Computed values

When La2AgCuO2S2 (P-4m2) is calculated with DFT-r2SCAN (remark: has imaginary modes; without LO-TO splitting), the highest zone-center phonon is 464 cm⁻¹.
When C8H8N2Na2O14U (P-1) is calculated with r2SCAN+U (remark: without LO-TO splitting), the highest zone-center phonon is 3767 cm⁻¹.
We ran DFT-r2SCAN on TbCu(SO4)(OH)3 (Pnma) (remark: without LO-TO splitting) and found that its highest zone-center phonon is 3736 cm⁻¹.
When CuZnP4O12 (C2/c) is calculated with DFT-r2SCAN (remark: without LO-TO splitting), the highest zone-center phonon is 1333 cm⁻¹.
We ran DFT-r2SCAN on CdZnS2 (P3m1) (remark: without LO-TO splitting) and found that its highest zone-center phonon is 326 cm⁻¹.
We ran DFT-r2SCAN on Nb4Ni4Si7 (I4/mmm) (remark: without LO-TO splitting) and found that its highest zone-center phonon is 466 cm⁻¹.
We ran r2SCAN+rVV10 on BiAlSe3 (Ama2) (remark: without LO-TO splitting) and found that its highest zone-center phonon is 398 cm⁻¹.
We ran r2SCAN+U on V4O7F5 (P1) (remark: without LO-TO splitting) and found that its highest zone-center phonon is 1041 cm⁻¹.
We ran DFT-r2SCAN on SrPdCr2O8 (P-3) (remark: has imaginary modes; without LO-TO splitting) and found that its highest zone-center phonon is 971 cm⁻¹.
When MnPtPaO6 (C2/c) is calculated with DFT-r2SCAN (remark: without LO-TO splitting), the highest zone-center phonon is 637 cm⁻¹.
We ran DFT-r2SCAN on Zn3(BO3)2 (C2/c) (remark: without LO-TO splitting) and found that its highest zone-center phonon is 1385 cm⁻¹.
We ran DFT-r2SCAN on NbRh (P4/mmm) (remark: has imaginary modes; without LO-TO splitting) and found that its highest zone-center phonon is 218 cm⁻¹.
We ran r2SCAN+rVV10 on C18H20CuN4O6 (P-1) (remark: without LO-TO splitting) and found that its highest zone-center phonon is 3212 cm⁻¹.
When Ca2Mn2Si4O11(OH)4·2H2O (C2) is calculated with r2SCAN+U (remark: without LO-TO splitting), the highest zone-center phonon is 3754 cm⁻¹.
We ran r2SCAN+rVV10 on Ba3Hf2Se7 (I4/mmm) (remark: without LO-TO splitting) and found that its highest zone-center phonon is 232 cm⁻¹.
When MgO (rocksalt, Fm-3m) is measured, the highest zone-centre phonon is 396 cm⁻¹ (single crystal, 300 K, infrared spectroscopic ellipsometry). When B2 MgO is calculated with DFT-r2SCAN (remark: without LO-TO splitting), the highest zone-center phonon is 120 cm⁻¹.
We ran DFT-r2SCAN on Ni3Ti-type HfPd3 (remark: without LO-TO splitting) and found that its highest zone-center phonon is 218 cm⁻¹.
When CoTe6O13 (P-1) is calculated with r2SCAN+U (remark: without LO-TO splitting), the highest zone-center phonon is 782 cm⁻¹.
We ran DFT-r2SCAN on Ca(HSeO3)2·H2O (P-1) (remark: without LO-TO splitting) and found that its highest zone-center phonon is 3473 cm⁻¹.
When Li2ZnGe (F-43m) is calculated with DFT-r2SCAN (remark: without LO-TO splitting), the highest zone-center phonon is 376 cm⁻¹.
We ran DFT-r2SCAN on CaCuP (P6_3/mmc) (remark: without LO-TO splitting) and found that its highest zone-center phonon is 301 cm⁻¹.
We ran DFT-r2SCAN on Ca3GeO4Cl2 (Pnma) (remark: without LO-TO splitting) and found that its highest zone-center phonon is 781 cm⁻¹.
When CsFeS2 (Immm) is calculated with r2SCAN+rVV10 (remark: without LO-TO splitting), the highest zone-center phonon is 392 cm⁻¹.
When MnInCrS4 (Imma) is calculated with DFT-r2SCAN (remark: without LO-TO splitting), the highest zone-center phonon is 358 cm⁻¹.